formula, space group, theory, remark, ΔE_f [eV/atom], measured
LaY₅Sb₃As₃, Cm, MS-PBEl, doubtful: it includes the strain energy of another functional's geometry, -1.40, -
MgCu₂SnTe₄, P4̄2m, rVV10, -, -0.28, -
Sr₂Ni₄SiGe, P2₁/m, r2SCAN meta-GGA, -, -0.48, -
Co₆Pd₂FeNi, Amm2, BEEF-vdW, doubtful: it includes the strain energy of another functional's geometry, 0.07, -
Hf3Ir5, Pbam, DFT-LDA, doubtful: it includes the strain energy of another functional's geometry, -0.88, -
Zr3Al2, P42/mnm, r2SCAN meta-GGA, -, -0.45, "formation enthalpy -245 kJ/mol (tetragonal Al2Zr3 type (tP20), 298 K, solution calorimetry in liquid Al)"
RbIn₃, I4̄m2, HSE06 hybrid DFT, doubtful: it includes the strain energy of another functional's geometry, -0.17, -
V₂MoSi₂, P4/mbm, PET-MAD-S 1.6 (machine-learned potential), -, -0.46, -
Ta3Mo4, R-3m, r2SCAN meta-GGA, -, -0.20, -
Na₃AsS₄, Pmn2₁, TPSS, doubtful: it includes the strain energy of another functional's geometry, -0.77, -
Sc₂S₃, R3̄c, DFT (PBEsol), -, -1.95, "Sc2S3 (Fddd): formation enthalpy -1171.5 kJ/mol, or -2.4284 eV/atom (298 K)"
Zr₆MnPb₂, P6̄2m, DFT (PBEsol), -, -0.25, -
MgCdZnSe₃, Imm2, r2SCAN meta-GGA, -, -1.01, -
CoPtNi₂, I4̄m2, rev-vdW-DF2, doubtful: it includes the strain energy of another functional's geometry, -0.06, -
NbGaF₆, Fm3̄m, PET-MAD-S 1.6 (machine-learned potential), -, -2.90, -
21R-SiC, R3m, r2SCAN+D4, -, -0.38, SiC (phase not stated): formation enthalpy -15 kcal/mol (298 K)
Sn₃Se₄, C2/m, DFT (PBEsol), -, -0.38, -
Zr₂HfSiO₈, I4̄, N12, -, -3.29, -
Ca₄BiTe₂I, I4/mmm, HSE06 hybrid DFT, -, -1.57, -
AuAsS, Pca2₁, SevenNet-l3i5 (machine-learned potential), doubtful: it includes the strain energy of another functional's geometry, -0.04, -
Ni₄Au₃In₂, C2/m, AM05, doubtful: it includes the strain energy of another functional's geometry, -0.08, -
In₂ZrCl₆, C2/m, SOGGA, doubtful: it includes the strain energy of another functional's geometry, -1.37, -
D03 Mg₃Pr, -, mBEEF, doubtful: it includes the strain energy of another functional's geometry, -0.18, formation enthalpy -46.7 kJ/mol
CaNiSi₂, P6₃/mmc, DFT (PBEsol), -, -0.64, -